Simulation summary

Task: estimate the PET-OMat-S+D3(BJ) (machine-learned potential) result for monoclinic Hf2 S4 Se4 Ti1 Zr1 in C2/m.
Answer: GH 28.37 GPa, aggregate Young's modulus Y (VRH) 68.84 GPa, frequency of the highest optical mode at Γ in the computed cell 316.6 1/cm and Poisson's ratio (Voigt–Reuss–Hill average) 0.213

Task: estimate the HSE12s result for tetragonal Mg1 Zn1 Zr1 in P4/nmm (biaxial ε∥ = +2.4%, (001) plane).
Answer: average volume per atom 19.9 A^3/atom

Q: What does PBEsol give for Cu3Au-type VIr3 (at the lattice parameters of TiIr3)?
A: The DOS near EF (about ±0.2 eV) is 0.582 states/eV per atom, the average Fermi velocity is 4.570 10⁵ m/s, the Drude ħω_p (rms average over x, y and z) is 5.398 eV and the directionally averaged resistivity–mean free path product is 10.65 10⁻¹⁶ Ω m².

Task: estimate the LDA result for monoclinic At6 F3 La1 Sc2 in Cm.
Answer: formation energy per atom -2.24 eV/atom

Task: estimate the PBEsol result for Cu4Mg2SiGeS8 in Pm (remark: without LO-TO splitting).
Answer: highest-frequency Γ mode without LO–TO splitting 499 1/cm

Q: What does evGW0@r2SCAN give for trigonal Ag1 Cl6 Cs1 Sn1 in P312 ([11-20], [1-100] shear strain component = +4.5%)?
A: The calculated lowest direct bandgap is 4.976 eV.

Q: What does PBEsol give for KAgAlF6 in C2?
A: The lowest ω_opt(Γ) (< 0 if imaginary) is 34.10 1/cm.

Q: What does r2SCAN+rVV10 give for trigonal Al2 Co2 Si1 in P-3m1 (uniaxial strain ε = +2% along [0001])?
A: The calculated VBM–CBM gap is 0.00 eV.

Q: What does rSCAN give for monoclinic Cd1 Cu2 Ge1 S1 Te3 in Cm (remark: doubtful: it includes the strain energy of another functional's geometry)?
A: The formation energy per atom is -0.28 eV/atom.

Task: estimate the r2SCAN+SOC result for TaW in Cmm2.
Answer: average volume per atom 16.8 A^3/atom

Q: What does PET-OMAD-S (machine-learned potential) give for tetragonal ordered Ta0.5Nb2.5Ru in I4/mmm?
A: The formation energy per atom is -0.15 eV/atom.

Q: What does SOGGA give for Ga3B2NAs4 in R3m?
A: The DOS near EF (about ±0.2 eV) is 0.090 states/eV per atom.

Q: What does PBEsol+D4 give for RbBrCl2 in P63/mmc?
A: The C11 is 11.52 GPa, the C12 is 8.59 GPa, the C13 is 9.58 GPa, the C33 is 17.74 GPa and the C44 is -0.62 GPa.

Q: What does PBEsol give for orthorhombic Ag4 In1 La2 Zn3 in Amm2?
A: The mean separation ⟨d⟩ between indium and its 5 closest neighbors is 2.728 angstrom.

Q: What does PET-OMat-S (machine-learned potential) give for cubic Co1 Pt3 in Pm-3m?
A: The average volume per atom is 14.6 A^3/atom.
In experiments on Co1 Pt3 (Pm-3m), the volume is 14.06 Å³/atom (diffraction).

Q: What does rev-vdW-DF2 give for CoNi2Al in R-3m (on the lattice of CoNi2Cu)?
A: The calculated VBM–CBM gap is 0.00 eV.